DFT results

| Formula | Space group | Case | Method | Result | lab value |
|---|---|---|---|---|---|
| yttrium sesquioxide | Pbcn | - | DFT (PBE) | a-axis lattice constant 8.373 Å; b-axis lattice constant 5.788 Å; c lattice constant 5.904 Å; D$_{calc}$ 5.242 g/cm^3; average distance from each atom to its closest neighbor 2.243 Å; minimum nearest-neighbour distance 2.240 Å | Y2O3 (cubic, Mn2O3 type, Ia-3): density 5.01 g/cm³ (X-ray cell dimensions) |
| perovskite lanthanum indium oxide | - | - | DFT (PBE) | a-axis lattice constant 6.011 Å; b-axis lattice constant 8.346 Å; c lattice constant 5.770 Å; D$_{calc}$ 6.924 g/cm^3; average distance from each atom to its closest neighbor 2.232 Å; minimum nearest-neighbour distance 2.188 Å | a = 5.938, b = 8.214, c = 5.723 Å (295 K, X-ray diffraction, on the paper's own axes) |
| CuPt-ordered InGaP2 | R3m | Hg substituting for In, 1 in 7 | DFT (PBEsol) | a-axis lattice constant 3.978 Å; c lattice constant 19.79 Å; mean dopant–neighbour distance over the 4 closest atoms 2.494 Å; ΔV/V (per-atom volumes) -0.470 % | - |
| Pb$_{2}$HfTiO$_{6}$ | Cm | - | DFT (PBE) | a-axis lattice constant 8.041 Å; b-axis lattice constant 8.041 Å; c lattice constant 4.297 Å | - |